First-principles data

At the evGW0@r²SCAN level, orthorhombic B$_{3}$PN$_{2}$ in Cmcm shows a calculated band gap of 1.86 eV.

According to GGA-PBEsol, the (010) facet of monoclinic KCl$_{2}$ (potassium chloride) in C2/m (6.5 Å thick film) has an electron affinity of 3.31 eV.

According to HSE, $\mathrm{Ti_{Bi}}$ in BGO (Bi$_{4}$Ge$_{3}$O$_{12}$) (substituted fraction x = 1/8) has a cell parameter a of 10.53 Å, an average of the 3 shortest interatomic distances from the doping site of 1.903 Å and a ΔV$_{atom}$/V$_{atom}$ of -1.953 %.

At the r²SCAN-L level, the (10$\bar{1}$1) facet of rhombohedral Ti$_{7}$Sn$_{4}$ intermetallic in R$\bar{3}$m (14.3 Å thick film) (remark: doubtful: it includes the strain energy of another functional's geometry) shows a surface energy per unit area of 1.58 J/m2.

According to HSE12s, the (100) facet of triclinic RbCl$_{3}$ (rubidium chloride) in P$\bar{1}$ (16.5 Å thick film) has an electron affinity of 4.26 eV.

According to HSE, neutral $\mathrm{Va_{Mg}}$ in tetragonal Mg$_{2}$NiGa$_{8}$ intermetallic in P4/mmm (33 atoms/cell) has a DOS within ~0.4 eV of E$_{F}$ of 0.304 states/eV per atom.

At the HSE level, neutral $\mathrm{Ga_{i}}$ in trigonal NaBaGaF$_{6}$ (sodium barium gallium fluoride) in P312 (27 atoms/cell) shows a maximum change in position of a host atom of 1.671 Å.

At the LDA level, monoclinic Sr$_{4}$Sn$_{2}$Sb$_{3}$P in Cm (remark: doubtful: it includes the strain energy of another functional's geometry) shows an energy relative to the composition-weighted average of Sr$_{2}$SnSb$_{2}$ and Sr$_{2}$SnP$_{2}$ in their Cmc21 forms of 26.55 meV/atom.

At the r²SCAN level, the (11-20) surface of FrLuSe2 in R-3m (4.1 Å film) shows an electron affinity of 2.08 eV.

According to r²SCAN, the (11$\bar{2}$0) facet of rhombohedral ZnReF$_{6}$ (zinc rhenium fluoride) in R$\bar{3}$ (7.8 Å thick film) has a largest single-site spin moment (m$_{max}$) of 1.759 μ_B.

At the HSEsol level, a (010) film of Cs2Se (about 10 Å thick) shows an ionisation energy of 3.10 eV.

According to PBEsol+D3, $\mathrm{S_{Br}}$ in monoclinic Ba$_{2}$CN$_{2}$Br$_{2}$ in C2/m (substituted fraction x = 1/8) has a total spin moment m$_{s}$ of the cell of 1 μ_B and a largest single-site spin moment (m$_{max}$) of 0.745 μ_B.

According to r²SCAN, the (010) facet of orthorhombic Zr$_{2}$TiN (zirconium titanium nitride) in Immm (4.1 Å thick film) has a vacuum work function of 3.15 eV.

According to GGA-PBEsol, orthorhombic Zr$_{2}$PtPdGa$_{2}$ intermetallic in Amm2 has a calculated band gap of 0.00 eV.

According to HSE, rhombohedral Lu$_{8}$O$_{8}$H$_{7}$F in R3m has an electron band mass of 0.85 mₑ.

At the r²SCAN level, monoclinic Ba$_{2}$BiAs$_{5}$ (barium bismuth arsenide) in Cm shows a cell volume per atom of 29.6 A^3/atom.

At the HSE level, a η-UO$_{3}$(100) slab (10.4 Å thick film) shows an electron affinity of 4.26 eV.

When undoped RbAuCl4 (layered ABX4 type, monoclinic, C2/c) is measured, the optical gap is 2.37 eV (powder absorption spectroscopy). At the DD-RSH-CAM level, neutral $\mathrm{O_{i}}$ in monoclinic RbAuCl$_{4}$ (rubidium gold chloride) in C2/c (36 atoms/cell) shows a calculated largest spacing between adjacent energy levels near the Fermi level of 4.633 eV and a calculated HOMO-LUMO gap of 4.633 eV.

According to GGA-PBEsol, the (110) facet of tetragonal CoAgCu$_{4}$ intermetallic in P4mm (3.7 Å thick film) has a net magnetization of 0.33 μB per atom.

At the PET-OMat-S (machine-learned potential) level, tetragonal Ba$_{2}$RhAuN (barium rhodium gold nitride) in P4/mmm shows a cell volume per atom of 25.7 A^3/atom.

According to GGA-PBEsol, a thin (110)-oriented layer of Ta$_{8}$Zn intermetallic (~14 Å thick, outermost Ta replaced by Nb) has a calculated band gap of 0.00 eV.

According to GGA-PBEsol, neutral $\mathrm{Al_{Sb}}$ (site 1 of 6) in orthorhombic GaAlSb$_{2}$ (gallium aluminum antimonide) in Pmm2 (24-site supercell, all Δμ = 0 relative to the elemental phases) (remark: doubtful) has a formation energy E$_{f}$ of 1.88 eV.

At the r²SCAN+D3(BJ) level, trigonal Nb$_{4}$SeS$_{7}$ in P3m1 shows a calculated density of 4.744 g/cm³, a mean nearest-neighbour distance of 2.481 Å, a cell parameter a of 6.770 Å, a lattice parameter c of 5.953 Å, an average bond length from Se to its 3 closest atoms of 2.599 Å and an average bond length from S to its 3 closest atoms of 2.473 Å.

According to M11-L, neutral $\mathrm{Rh_{Ge}}$ in rhombohedral YRhAl$_{4}$Ge$_{2}$ (yttrium rhodium aluminum germanide) in R$\bar{3}$m (32 atoms/cell) has a DOS within ~0.4 eV of E$_{F}$ of 0.303 states/eV per atom.

According to BLYP, orthorhombic Hf$_{2}$Ga$_{2}$Al intermetallic in Fdd2 (remark: doubtful: it includes the strain energy of another functional's geometry) has a ΔH$_{f}$ of -0.36 eV/atom.

At the GGA-PBEsol level, $\mathrm{Al_{Si}}$ (next to 6 Mo, 3 Si and 1 Ti) in monoclinic Ti$_{2}$Mo$_{4}$Si$_{5}$ (titanium molybdenum silicide) in C2/c (substituted fraction x = 1/20) (remark: doubtful: it relaxed to a cell whose proportions differ from the given one's by over 8%) shows a DOS within ~0.4 eV of E$_{F}$ of 0.622 states/eV per atom.

At the r²SCAN+rVV10 level, neutral $\mathrm{Va_{Zn}}$ (site 1 of 3) in monoclinic MgCd$_{2}$Zn$_{3}$S$_{6}$ (magnesium cadmium zinc sulfide) in Cm (36 atoms/cell) (remark: doubtful: the moment doesn't fit the electron count, so bands are partly filled on this k-mesh) shows a total spin moment m$_{s}$ of the cell of 1.873 μ_B and a largest single-site spin moment (m$_{max}$) of 0.263 μ_B.

According to r²SCAN+SOC, the (100) facet of tetragonal BaAl$_{2}$S$_{4}$ (barium aluminum sulfide) in P4/nbm (15.3 Å thick film) has an ionisation energy of 6.48 eV.

When Zn3N2 (Ia-3) is measured, the optical gap is 1.28 eV (film, optical transmission). According to HISS, $\mathrm{Cd_{Zn}}$ in anti-bixbyite Zn$_{3}$N$_{2}$ (substituted fraction x = 1/24) has a calculated largest spacing between adjacent energy levels near the Fermi level of 1.520 eV and a calculated HOMO-LUMO gap of 1.520 eV.

At the GGA-PBEsol level, Cu substituting for Pd in L12 FePd3 in Pm-3m (1 in 24) shows a DOS within ~0.4 eV of E$_{F}$ of 1.025 states/eV per atom, a spin polarization near E$_{F}$ of -53.54 %, a total spin moment m$_{s}$ of the cell of 33.15 μ_B and a largest single-site spin moment (m$_{max}$) of 3.297 μ_B.

According to HSE, $\mathrm{Ge_{P}}$ (site 2 of 2) in trigonal Ga$_{5}$AlP$_{2}$As$_{4}$ in P3m1 (substituted fraction x = 1/8) has a calculated largest spacing between adjacent energy levels near the Fermi level of 1.443 eV and a calculated HOMO-LUMO gap of 0.000 eV.

At the PBEsol+D3(BJ) level, neutral $\mathrm{Va_{Zn}}$ (site 6 of 6) in trigonal Zn$_{6}$S$_{3}$Se$_{2}$Te in P3m1 (36-site supercell, all Δμ = 0 relative to the elemental phases) (remark: doubtful: it includes the strain energy of another functional's geometry) shows a formation energy E$_{f}$ of 3.44 eV.